| formula | space group | case | experiment | functional | result |
|---|---|---|---|---|---|
| orthorhombic ZrTi2N3 | Immm | -1% equibiaxial strain in (001) | - | DFT-r2SCAN | cell parameter a 3.057 Å; unit cell dimension b 4.339 Å; lattice parameter c 9.336 Å; ρ_calc 6.142 g/cm3; nearest-neighbor distance averaged over all atoms 2.123 Å; smallest first-neighbour distance of nitrogen 2.100 Å |
| BiTe | P-3m1 | - | a = 6.47 Å (298 K), density = 8.16 g/cm³ (tsumoite, measured specific gravity) | PBE+D3(BJ) | cell parameter a 4.421 Å; lattice parameter c 23.72 Å; ρ_calc 8.351 g/cm3; nearest-neighbor distance averaged over all atoms 3.099 Å; smallest first-neighbour distance of tellurium 3.071 Å; maximum distance from Te to its first-shell neighbors 3.484 Å |
| tetragonal ScVMnCo | P4mm | - | - | DFT-PBEsol | cell parameter a 2.926 Å; lattice parameter c 6.058 Å; ρ_calc 6.714 g/cm3; nearest-neighbor distance averaged over all atoms 2.496 Å |
| stannite Cu2HgSiTe4 | - | - | a = 6.092, c = 11.831 Å (stannite, 300 K), density = 6.551 g/cm³ (stannite, 300 K, X-ray) | DFT-r2SCAN | cell parameter a 6.152 Å; lattice parameter c 11.85 Å; ρ_calc 6.416 g/cm3; nearest-neighbor distance averaged over all atoms 2.596 Å |
| monoclinic ZrPt3Se8 | C2/m | +1.5% uniaxial strain parallel to [001] | - | PBE+D3(BJ) | cell parameter a 22.16 Å; unit cell dimension b 3.742 Å; lattice parameter c 6.464 Å; ρ_calc 8.462 g/cm3; nearest-neighbor distance averaged over all atoms 2.554 Å; smallest first-neighbour distance of platinum 2.507 Å |
| trigonal TaSi3C4 | P3m1 | +0.8% uniaxial strain parallel to [0001] | - | DFT-PBE | cell parameter a 3.160 Å; lattice parameter c 10.70 Å; ρ_calc 5.620 g/cm3; nearest-neighbor distance averaged over all atoms 1.931 Å; smallest first-neighbour distance of tantalum 2.049 Å; maximum distance from Ta to its first-shell neighbors 2.188 Å |
| tetragonal BaPbTi2O6 | P4/mmm | under 15 GPa pressure | - | DFT-PBEsol | cell parameter a 3.858 Å; lattice parameter c 7.706 Å; ρ_calc 7.764 g/cm3; nearest-neighbor distance averaged over all atoms 2.082 Å; smallest first-neighbour distance of titanium 1.907 Å; maximum distance from Ti to its first-shell neighbors 1.946 Å |
| orthorhombic AgLiTa2O6 | Cmmm | - | - | DFT-PBE | cell parameter a 7.789 Å; unit cell dimension b 7.829 Å; lattice parameter c 3.976 Å; ρ_calc 7.845 g/cm3; nearest-neighbor distance averaged over all atoms 2.095 Å; smallest first-neighbour distance of tantalum 1.988 Å |
| monoclinic NaInI2O6 | Pc | -1.5% equibiaxial strain in (001) | - | DFT-PBEsol | cell parameter a 5.872 Å; unit cell dimension b 11.07 Å; lattice parameter c 8.741 Å; ρ_calc 3.844 g/cm3; nearest-neighbor distance averaged over all atoms 1.919 Å; smallest first-neighbour distance of indium 1.937 Å |
| orthorhombic Ca3Mn2O7 | Cmc2_1 | - | a = 19.418, b = 5.242, c = 5.235 Å (298 K, diffraction, on the paper's own axes) | DFT-r2SCAN | cell parameter a 19.39 Å; unit cell dimension b 5.248 Å; lattice parameter c 5.252 Å; ρ_calc 4.253 g/cm3; nearest-neighbor distance averaged over all atoms 1.996 Å; smallest first-neighbour distance of manganese 1.885 Å |
| rock-salt sodium fluoride | Fm-3m | - | a = 4.62 Å (298 K, x-ray diffraction), density = 2.78 g/cm³ (villiaumite) | DFT (LDA) | cell parameter a 4.523 Å; ρ_calc 3.013 g/cm3; nearest-neighbor distance averaged over all atoms 2.262 Å |
| In4Se3S | Pm-3m | -1.5% uniaxial strain along [111] | - | DFT-PBEsol | cell parameter a 5.759 Å; ρ_calc 6.334 g/cm3; nearest-neighbor distance averaged over all atoms 2.879 Å; smallest first-neighbour distance of sulfur 2.879 Å; maximum distance from S to its first-shell neighbors 2.879 Å; ⟨ε⊥⟩ 0.635 % |
| InGaPSb | R3m | -0.75% biaxial strain in the (0001) plane | - | DFT-PBEsol | cell parameter a 4.207 Å; lattice parameter c 20.82 Å; ρ_calc 5.265 g/cm3; nearest-neighbor distance averaged over all atoms 2.469 Å; smallest first-neighbour distance of gallium 2.352 Å; maximum distance from Ga to its first-shell neighbors 2.606 Å |
| VSnS2Se2 | - | 2D form, +1.5% in-plane uniaxial strain perpendicular to the shortest lattice vector | - | DFT-PBE | cell parameter a 3.460 Å; unit cell dimension b 6.610 Å; nearest-neighbor distance averaged over all atoms 2.488 Å; separation of the outermost nuclei along the surface normal 3.237 Å; smallest first-neighbour distance of sulfur 2.406 Å; maximum distance from S to its first-shell neighbors 2.643 Å |
| Ba2BiSbO6 | Fm-3m | +2% uniaxial strain along [111] | unstrained Ba2BiSbO6 (Fm-3m): a = 8.579 Å (diffraction) | DFT-PBE | cell parameter a 8.695 Å; ρ_calc 7.091 g/cm3; nearest-neighbor distance averaged over all atoms 2.258 Å; smallest first-neighbour distance of antimony 2.025 Å; maximum distance from Sb to its first-shell neighbors 2.025 Å; ⟨ε⊥⟩ -0.650 % |
| FePtPdNi | Pmmm | - | - | DFT-PBEsol | cell parameter a 3.617 Å; unit cell dimension b 3.788 Å; lattice parameter c 3.809 Å; ρ_calc 13.24 g/cm3; nearest-neighbor distance averaged over all atoms 2.619 Å |
| h-BN | P63/mmc | -1.5% uniaxial strain along [1-100] | unstrained BN (hexagonal, P63/mmc): density = 2.26 g/cm³; unstrained BN (hexagonal, graphite-type, P63/mmc): a = 2.504, c = 6.6 Å | rVV10 | cell parameter a 2.493 Å; lattice parameter c 6.647 Å; ρ_calc 2.283 g/cm3; nearest-neighbor distance averaged over all atoms 1.438 Å; smallest first-neighbour distance of boron 1.438 Å; maximum distance from B to its first-shell neighbors 1.450 Å |
| WMoS3Te | P3m1 | -3% biaxial strain in the (0001) plane | - | PBE+D3(BJ) | cell parameter a 3.135 Å; lattice parameter c 12.58 Å; ρ_calc 7.808 g/cm3; nearest-neighbor distance averaged over all atoms 2.444 Å; smallest first-neighbour distance of sulfur 2.388 Å; maximum distance from S to its first-shell neighbors 2.398 Å |
| tetragonal Mg2CdZnO4 | P4mm | P4mm-type order, 29% pairs of dissimilar atoms | - | DFT-PBE | cell parameter a 3.129 Å; lattice parameter c 9.018 Å; ρ_calc 5.463 g/cm3; nearest-neighbor distance averaged over all atoms 2.106 Å |
| trigonal Ti2CrCN2 | P-3m1 | -0.75% equibiaxial strain in (11-20) | - | DFT-PBEsol | cell parameter a 2.976 Å; lattice parameter c 7.080 Å; ρ_calc 5.708 g/cm3; nearest-neighbor distance averaged over all atoms 2.069 Å; smallest first-neighbour distance of nitrogen 2.037 Å; maximum distance from N to its first-shell neighbors 2.110 Å |
| trigonal Pt2NiCu3 | P-3m1 | - | - | DFT-PBE | cell parameter a 2.691 Å; lattice parameter c 12.73 Å; ρ_calc 13.30 g/cm3; nearest-neighbor distance averaged over all atoms 2.597 Å |
| epsilon-Ag3Sn | Pmmn | +1.2% biaxial strain in the (001) plane | Ag3Sn (Pmmn): a = 2.99, c = 4.81 Å (on the paper's own axes); unstrained Ag3Sn (Cu3Ti type (oP8), Pmmn): density = 9.93 g/cm³ | DFT-PBEsol | cell parameter a 4.826 Å; unit cell dimension b 5.991 Å; lattice parameter c 5.076 Å; ρ_calc 10.01 g/cm3; nearest-neighbor distance averaged over all atoms 2.909 Å; smallest first-neighbour distance of tin 2.925 Å |
| orthorhombic Fe3Co2Pt | Imma | +1% equibiaxial strain in (001) | - | DFT-PBE | cell parameter a 3.949 Å; unit cell dimension b 6.524 Å; lattice parameter c 11.64 Å; ρ_calc 10.64 g/cm3; nearest-neighbor distance averaged over all atoms 2.480 Å; smallest first-neighbour distance of cobalt 2.455 Å |
| rhombohedral lithium selenogallate (LiGaSe2) | R3m | - | LiGaSe2 (Pna21): density = 4.24 g/cm³ (single crystal, calculated from X-ray cell) | DFT-PBE | cell parameter a 4.055 Å; lattice parameter c 20.38 Å; ρ_calc 4.026 g/cm3; nearest-neighbor distance averaged over all atoms 2.411 Å; smallest first-neighbour distance of gallium 2.317 Å; maximum distance from Ga to its first-shell neighbors 2.580 Å |